DFT results

- CsW2O6 in Fd-3m: DFT (PBEsol) average volume per atom 15 A^3/atom
- ordered Hf0.75Zr0.25O2 in P-4m2, No. 115: DFT-LDA average volume per atom 11 A^3/atom
- La4NiO7 in C2/m: PBE+U average volume per atom 15 A^3/atom
- ordered Ba0.5Sr0.5Pd2Sb2 in C2/m, No. 12: PET-OMAD-S (machine-learned potential) average volume per atom 24 A^3/atom
- KRbSn2O3 in R-3m, +1.6% biaxial strain in the (0001) plane: PET-MAD-S 1.6 (machine-learned potential) average volume per atom 23 A^3/atom
- zincblende indium arsenide in F-43m, No. 216: r2SCAN meta-GGA average volume per atom 29 A^3/atom; vs experiment: volume = 27.79 Å³/atom (diffraction)
- In2GaAl4P7 in Imm2, No. 44, +1% biaxial strain in the (001) plane: MACE-MPA-0 (machine-learned potential) average volume per atom 23 A^3/atom
- PbSnCl4 in R-3m, No. 166: DFT-LDA average volume per atom 27 A^3/atom